compound & space group & system & functional & remark & result & experiment \\
\hline
lead oxide PbO & - & neutral vacant O site in a sheet, 36-atom supercell & r2SCAN meta-GGA & - & calculated widest gap near the Fermi level 1.479 eV; calculated gap between filled and empty levels 1.456 eV & - \\
wurtzite AlP & P6$_{3}$mc & Sb atom occupying a P lattice site, substitution level 1/18 & HSE06@PBE & - & calculated widest gap near the Fermi level 2.463 eV; calculated gap between filled and empty levels 2.463 eV & undoped AlP (zincblende, F-43m): band gap = 2.45 eV (298 K, indirect) \\
trigonal Mo$_{2}$SSe$_{3}$ & P3m1 & Nb atom occupying a Mo lattice site (next to 6 Se), 12.5% Nb substitution & PBE+D3(BJ) & - & calculated widest gap near the Fermi level 0.514 eV; calculated gap between filled and empty levels 0.000 eV & - \\
BiSbTe$_{3}$ & - & neutral Sb on the Bi site in a sheet, 35-atom supercell & HSE03 & - & calculated widest gap near the Fermi level 0.970 eV; calculated gap between filled and empty levels 0.970 eV & - \\
orthorhombic AlGaPAs & Fmm2 & - & GGA-PBE & - & calculated widest gap near the Fermi level 1.260 eV; calculated gap between filled and empty levels 1.260 eV & - \\
zinc-blende SiGe & F$\bar{4}$3m & - & HSE06@PBE & - & calculated widest gap near the Fermi level 1.100 eV; calculated gap between filled and empty levels 1.100 eV & Si0.5Ge0.5 (alloy, amorphous): optical gap = 1.43 eV (film, hydrogenated a-Si,Ge:H, about 50 at.% Ge, magnetron sputtered, Tauc plot) \\
rhombohedral scandium bismuth oxide ScBiO$_{3}$ & R3c & Hf atom occupying a Sc lattice site, substitution level 1/6 & GGA-PBEsol & - & calculated widest gap near the Fermi level 2.901 eV; calculated gap between filled and empty levels 0.000 eV & - \\
orthorhombic hafnium zirconium oxide HfZr$_{3}$O$_{8}$ & Pmm2 & Ta atom occupying a Zr lattice site (site 2 of 2), substitution level 1/6 & GGA-PBE & - & calculated widest gap near the Fermi level 3.822 eV; calculated gap between filled and empty levels 0.000 eV & - \\
monoclinic Mg$_{4}$SeTe$_{3}$ & Cm & neutral interstitial Cu atom, 32-atom supercell & SCAN & doubtful & calculated widest gap near the Fermi level 1.057 eV & - \\
CuPt-ordered InGaP$_{2}$ & R3m & S atom occupying a P lattice site (next to 1 P), substitution level 1/14 & GGA-PBE & - & calculated widest gap near the Fermi level 0.459 eV; calculated gap between filled and empty levels 0.000 eV & undoped Ga0.5In0.5P (CuPt-ordered, R3m): band gap = 1.85 eV (298 K, ordered alloy, smallest gap observed) \\
rock-salt ZnO & Fm$\bar{3}$m & - & HSE06+D3(BJ) & - & calculated widest gap near the Fermi level 2.711 eV; calculated gap between filled and empty levels 2.711 eV & ZnO (P63mc): band gap = 3.44 eV \\
rhombohedral Sb2Se3 & R-3m & neutral Sb vacancy, 35-atom cell & r2SCAN+D3(BJ) & - & calculated widest gap near the Fermi level 0.246 eV; calculated gap between filled and empty levels 0.000 eV & undoped Sb2Se3 (phase not stated): band gap = 1.2 eV (direct, approximate) \\
triclinic In$_{5}$Ga$_{3}$Se$_{5}$S$_{3}$ & P1 & neutral Se on the In site (site 5 of 5), 32-atom supercell & optB86b-vdW & - & calculated widest gap near the Fermi level 0.286 eV; calculated gap between filled and empty levels 0.286 eV & - \\
HfZrSi2O8 & Pm & - & HSE06 hybrid DFT & - & calculated widest gap near the Fermi level 5.912 eV; calculated gap between filled and empty levels 5.912 eV & - \\
monoclinic Li2ZrO3 & C2/c & Zn substituting for Li (site 2 of 2), 1 in 12 & GGA-PBE & - & calculated widest gap near the Fermi level 3.758 eV; calculated gap between filled and empty levels 0.000 eV & undoped Li2ZrO3 (C2/c): smallest direct gap = 5.5 eV (powder, UV-vis diffuse reflectance) \\
monoclinic gallium aluminum arsenide Ga$_{3}$AlAs$_{4}$ & Cm & Cd atom occupying an Al lattice site (site 1 of 2), substitution level 1/4 & GGA-PBEsol & - & calculated widest gap near the Fermi level 0.430 eV; calculated gap between filled and empty levels 0.000 eV & Ga0.75Al0.25As (alloy, F-43m): band gap = 1.81 eV (film, 300 K, direct, reflectivity) \\
orthorhombic Sn$_{2}$S$_{3}$Se & Imm2 & - & r2SCAN+D3(BJ) & - & calculated widest gap near the Fermi level 0.934 eV; calculated gap between filled and empty levels 0.934 eV & - \\
monoclinic MgZn$_{4}$S$_{4}$Se & Cm & neutral Se on the S site (site 3 of 4), 30-atom supercell & GGA-PBEsol & - & calculated widest gap near the Fermi level 1.619 eV; calculated gap between filled and empty levels 1.619 eV & - \\
orthorhombic NaSi$_{2}$N$_{3}$ & Cmc2$_{1}$ & Cd atom occupying a Na lattice site, 16.7% Cd substitution & HSE06 hybrid DFT & - & calculated widest gap near the Fermi level 3.025 eV; calculated gap between filled and empty levels 0.538 eV; net spin moment of the cell 0.981 μB; largest spin moment on one atom 0.329 μB & - \\
trigonal gallium aluminum nitride GaAl$_{2}$N$_{3}$ & P$\bar{3}$m1 & neutral N self-interstitial, 24-atom supercell & HSE06 hybrid DFT & - & calculated widest gap near the Fermi level 3.257 eV; calculated gap between filled and empty levels 0.000 eV; net spin moment of the cell 1 μB; largest spin moment on one atom 0.227 μB & GaAl2N3 (alloy, P63mc): band gap = 4.87 eV (film, optical transmittance and reflectance) \\
rhombohedral Sn$_{3}$Ge$_{3}$N$_{8}$ & R3 & C atom occupying a N lattice site (next to 3 Ge), substitution level 1/16 & HSE06@PBE & - & calculated widest gap near the Fermi level 1.794 eV; calculated gap between filled and empty levels 1.794 eV; net spin moment of the cell 1 μB; largest spin moment on one atom 0.236 μB & - \\
MgZn4O5 & Cm & neutral O vacancy (site 3 of 5), 30-atom cell & GGA-PBEsol & - & calculated widest gap near the Fermi level 2.052 eV; calculated gap between filled and empty levels 2.052 eV & Zn0.8Mg0.2O (alloy, wurtzite, P63mc): optical gap = 3.75 eV (film, 300 K, nominal composition, Mg fraction 0.1725 by EDX, Tauc plot of absorption) \\
cubic GeSi$_{7}$ & P$\bar{4}$3m & neutral Si on the Ge site, 32-atom supercell & GGA-PBE & - & calculated widest gap near the Fermi level 0.505 eV; calculated gap between filled and empty levels 0.505 eV & - \\
rhombohedral indium gallium selenide InGaSe$_{2}$ & R3m & neutral vacant Ga site, 28-atom supercell & rev-vdW-DF2 & - & calculated widest gap near the Fermi level 0.587 eV; calculated gap between filled and empty levels 0.000 eV & - \\